Computed values

Calculations on CoPtNi2Si5 in Imm2 (+1.5% biaxial strain in the (001) plane) with DFT-r2SCAN yield an a-axis length of 3.835 Å, a unit-cell parameter b of 3.845 Å, a lattice constant c of 16.37 Å, a D_calc of 7.042 g/cc, a mean nearest-neighbor separation of 2.306 Å and a minimum first-shell coordination distance d_min of Pt of 2.479 Å.
Calculations on TiAgAl₃ in P3m1, trigonal with DFT-r2SCAN yield an a-axis length of 4.335 Å, a lattice constant c of 5.535 Å, a D_calc of 4.362 g/cc, a mean nearest-neighbor separation of 2.630 Å, a minimum first-shell coordination distance d_min of Al of 2.574 Å and a maximum first-shell bond length around aluminum of 3.106 Å.
Calculations on ordered Zr₀.₇₅Ti₀.₂₅O₂ in I4̄2m, tetragonal (biaxial ε_∥ = -0.8%, (001) plane) with DFT-HSE06 yield an a-axis length of 4.986 Å, a lattice constant c of 10.48 Å, a D_calc of 5.731 g/cc, a mean nearest-neighbor separation of 1.967 Å, a minimum first-shell coordination distance d_min of Ti of 1.840 Å and a maximum first-shell bond length around titanium of 1.840 Å.
With DFT-PBEsol, we obtain for MnCoZn₂ in P4/mmm, tetragonal an a-axis length of 3.616 Å, a lattice constant c of 3.740 Å, a D_calc of 8.306 g/cc and a mean nearest-neighbor separation of 2.557 Å.
Calculations on Ni3Sb2 in Ibam (+1% biaxial strain in the (001) plane) with DFT-r2SCAN yield an a-axis length of 6.188 Å, a unit-cell parameter b of 10.50 Å, a lattice constant c of 4.896 Å, a D_calc of 8.759 g/cc, a mean nearest-neighbor separation of 2.501 Å and a minimum first-shell coordination distance d_min of Ni of 2.448 Å.
With DFT-r2SCAN, we obtain for AuSbAs in P213 an a-axis length of 6.492 Å, a D_calc of 9.557 g/cc, a mean nearest-neighbor separation of 2.652 Å, a minimum first-shell coordination distance d_min of Au of 2.646 Å and a maximum first-shell bond length around gold of 2.767 Å.
Measurements on Ba3RhC3N3 (P63/m) at ambient pressure find a = 9.233, c = 5.816 Å (293 K, synchrotron powder diffraction). Calculations on Ba₃RhC₃N₃ in P6₃/m, hexagonal (under 6 GPa pressure) with DFT-r2SCAN yield an a-axis length of 8.984 Å, a lattice constant c of 5.630 Å, a D_calc of 5.004 g/cc, a mean nearest-neighbor separation of 1.720 Å, a minimum first-shell coordination distance d_min of C of 1.227 Å and a maximum first-shell bond length around carbon of 1.227 Å.
Calculations on MgCoNi₃O₈ in R3̄m, rhombohedral (biaxial ε_∥ = +1.5%, (112̄0) plane) with DFT-r2SCAN yield an a-axis length of 5.623 Å, a lattice constant c of 14.74 Å, a D_calc of 4.832 g/cc, a mean nearest-neighbor separation of 1.898 Å, a minimum first-shell coordination distance d_min of Mg of 2.144 Å and a maximum first-shell bond length around magnesium of 2.168 Å.
Calculations on Sb2CrO2S3 in I4/mmm (spins alternating (001) planes) with DFT-PBEsol yield an a-axis length of 3.593 Å, a lattice constant c of 19.30 Å, a D_calc of 5.648 g/cc and a mean nearest-neighbor separation of 2.284 Å.
With DFT-r2SCAN, we obtain for Sn₄Ge₄SeSTe₆ in P1̄, triclinic an a-axis length of 7.442 Å, a unit-cell parameter b of 8.544 Å, a lattice constant c of 8.630 Å, a D_calc of 6.051 g/cc and a mean nearest-neighbor separation of 2.880 Å.
With DFT-r2SCAN, we obtain for PtPdV₆Si₄ in Pm, monoclinic (uniaxial strain ε = -3% along [010]) an a-axis length of 5.395 Å, a unit-cell parameter b of 3.915 Å, a lattice constant c of 7.629 Å, a D_calc of 7.430 g/cc, a mean nearest-neighbor separation of 2.463 Å and a minimum first-shell coordination distance d_min of Pd of 2.504 Å.
With HSE06+D3, we obtain for C₂H₁₂F₆N₆Ti in C2/m, monoclinic (biaxial ε_∥ = -1.2%, (001) plane) an a-axis length of 12.68 Å, a unit-cell parameter b of 7.250 Å, a lattice constant c of 6.127 Å, a D_calc of 1.823 g/cc, a mean nearest-neighbor separation of 1.246 Å and a minimum first-shell coordination distance d_min of Ti of 1.867 Å.
With DFT-r2SCAN, we obtain for Ru4CoIr7 in C2 an a-axis length of 8.890 Å, a unit-cell parameter b of 8.056 Å, a lattice constant c of 4.650 Å, a D_calc of 18.32 g/cc, a mean nearest-neighbor separation of 2.653 Å and a β (conventional cell) of 99.96 °.
Calculations on NbRhAu in I4mm with DFT-r2SCAN yield an a-axis length of 3.374 Å, a lattice constant c of 8.648 Å, a D_calc of 13.25 g/cc and a mean nearest-neighbor separation of 2.716 Å.
With DFT-r2SCAN, we obtain for W₂MoCo₂Ni₇ in C2/m, monoclinic (biaxial ε_∥ = -3%, (010) plane) an a-axis length of 8.555 Å, a unit-cell parameter b of 5.161 Å, a lattice constant c of 6.745 Å, a D_calc of 12.21 g/cc, a mean nearest-neighbor separation of 2.440 Å and a minimum first-shell coordination distance d_min of W of 2.421 Å.
With DFT-HSE06, we obtain for Mg₄WTe₃O₁₆ in C2, monoclinic (biaxial ε_∥ = -1%, (001) plane) an a-axis length of 9.290 Å, a unit-cell parameter b of 11.12 Å, a lattice constant c of 6.690 Å, a D_calc of 5.898 g/cc, a mean nearest-neighbor separation of 1.894 Å and a minimum first-shell coordination distance d_min of Te of 1.832 Å.
With DFT-r2SCAN, we obtain for Y₃PdZn₂ in P4/mmm, tetragonal (uniaxial strain ε = -2.4% along [001]) an a-axis length of 3.573 Å, a lattice constant c of 10.32 Å, a D_calc of 6.350 g/cc, a mean nearest-neighbor separation of 3.043 Å, a minimum first-shell coordination distance d_min of Zn of 3.052 Å and a maximum first-shell bond length around zinc of 3.573 Å.
In experiments on LaCoSi (P4/nmm), a = 4.069, c = 7.18 Å (PbFCl type). With DFT-PBEsol, we obtain for LaCoSi in P4/nmm an a-axis length of 4.000 Å, a lattice constant c of 7.161 Å, a D_calc of 6.548 g/cc and a mean nearest-neighbor separation of 2.540 Å.
Calculations on SrBi₂S₄ in R3̄m, rhombohedral (R3̄m configuration, 40% heteroatomic pairs) with r²SCAN+D3(BJ) yield an a-axis length of 4.089 Å, a lattice constant c of 38.38 Å, a D_calc of 5.683 g/cc and a mean nearest-neighbor separation of 2.826 Å.
With DFT-r2SCAN, we obtain for Pt6GaSn in Fm-3m (at 6 GPa) an a-axis length of 7.881 Å, a D_calc of 18.44 g/cc, a mean nearest-neighbor separation of 2.786 Å, a minimum first-shell coordination distance d_min of Pt of 2.786 Å, a maximum first-shell bond length around platinum of 2.786 Å and a volume strain ε_V of -2.396 %.
Calculations on NiTa2Cl12 in P-1 (-2.4% uniaxial strain along [100]) with r²SCAN+rVV10 yield an a-axis length of 5.871 Å, a unit-cell parameter b of 6.483 Å, a lattice constant c of 10.66 Å, a D_calc of 4.064 g/cc, a mean nearest-neighbor separation of 2.332 Å and a minimum first-shell coordination distance d_min of Ta of 2.260 Å.
When SrBiO3 (P21/c) is measured, a = 5.948 Å (diffraction refinement in P21/n, on the paper's own axes). With DFT-r2SCAN, we obtain for monoclinic SrBiO₃ (biaxial ε_∥ = -1.5%, (010) plane) an a-axis length of 5.868 Å, a unit-cell parameter b of 6.218 Å, a lattice constant c of 10.22 Å, a D_calc of 7.484 g/cc, a mean nearest-neighbor separation of 2.212 Å and a minimum first-shell coordination distance d_min of Bi of 2.112 Å.
Calculations on Ta₇In in Cmmm, orthorhombic (under 6 GPa pressure) with DFT-r2SCAN yield an a-axis length of 6.557 Å, a unit-cell parameter b of 12.98 Å, a lattice constant c of 3.367 Å, a D_calc of 16.01 g/cc, a mean nearest-neighbor separation of 2.829 Å and a minimum first-shell coordination distance d_min of In of 2.957 Å.
With DFT-r2SCAN, we obtain for ScZr₂In₃ in Cmmm, orthorhombic an a-axis length of 4.463 Å, a unit-cell parameter b of 13.42 Å, a lattice constant c of 4.410 Å, a D_calc of 7.187 g/cc and a mean nearest-neighbor separation of 3.137 Å.
Calculations on In₄GaP₃As₂ in Imm2, orthorhombic (biaxial ε_∥ = +1%, (001) plane) with DFT-HSE06 yield an a-axis length of 4.205 Å, a unit-cell parameter b of 21.12 Å, a lattice constant c of 5.788 Å, a D_calc of 4.987 g/cc, a mean nearest-neighbor separation of 2.510 Å and a minimum first-shell coordination distance d_min of Ga of 2.390 Å.
With DFT-r2SCAN, we obtain for Pb₅Sn₂Se₂Te₅ in R3m, rhombohedral (under 3 GPa pressure) an a-axis length of 4.430 Å, a lattice constant c of 75.89 Å, a D_calc of 7.993 g/cc, a mean nearest-neighbor separation of 3.102 Å, a minimum first-shell coordination distance d_min of Sn of 2.996 Å and a maximum first-shell bond length around tin of 3.124 Å.
In experiments on CF4 (C2/c), a = 8.435, b = 4.32, c = 8.48 Å (diffraction, on the paper's own axes). Calculations on CF₄ phase II with HSE06+D3 yield an a-axis length of 8.522 Å, a unit-cell parameter b of 4.309 Å, a lattice constant c of 8.379 Å, a D_calc of 2.179 g/cc, a mean nearest-neighbor separation of 1.326 Å and a β (conventional cell) of 119.3 °.
When C24H12 (P21/c) is measured, a = 10.085, b = 4.691 Å (single crystal, 295 K, single-crystal X-ray diffraction, on the paper's own axes). With HSE06+D3, we obtain for coronene (C₂₄H₁₂) (under 4 GPa pressure) an a-axis length of 9.498 Å, a unit-cell parameter b of 4.466 Å, a lattice constant c of 14.63 Å, a D_calc of 1.708 g/cc, a mean nearest-neighbor separation of 1.189 Å and a minimum first-shell coordination distance d_min of C of 1.075 Å.
With DFT-HSE06, we obtain for NaBaTeF in P4/nmm, tetragonal an a-axis length of 4.637 Å, a lattice constant c of 10.29 Å, a D_calc of 4.608 g/cc and a mean nearest-neighbor separation of 2.883 Å.
Calculations on NaCuCdS₂ in P3m1, trigonal (under 4.5 GPa pressure) with DFT-HSE06 yield an a-axis length of 3.922 Å, a lattice constant c of 7.038 Å, a D_calc of 4.660 g/cc, a mean nearest-neighbor separation of 2.474 Å, a minimum first-shell coordination distance d_min of Cd of 2.496 Å and a maximum first-shell bond length around cadmium of 2.526 Å.
Calculations on PdCu2Al3 in P4/mmm (-1.6% biaxial strain in the (001) plane) with DFT-r2SCAN yield an a-axis length of 3.001 Å, a lattice constant c of 8.883 Å, a D_calc of 6.527 g/cc, a mean nearest-neighbor separation of 2.576 Å, a minimum first-shell coordination distance d_min of Al of 2.552 Å and a maximum first-shell bond length around aluminum of 3.085 Å.
With DFT-HSE06, we obtain for Pb₃MgS₄ in P4/mmm, tetragonal (biaxial ε_∥ = +2%, (001) plane) an a-axis length of 4.219 Å, a lattice constant c of 11.51 Å, a D_calc of 6.278 g/cc, a mean nearest-neighbor separation of 2.732 Å, a minimum first-shell coordination distance d_min of Mg of 2.564 Å and a maximum first-shell bond length around magnesium of 2.983 Å.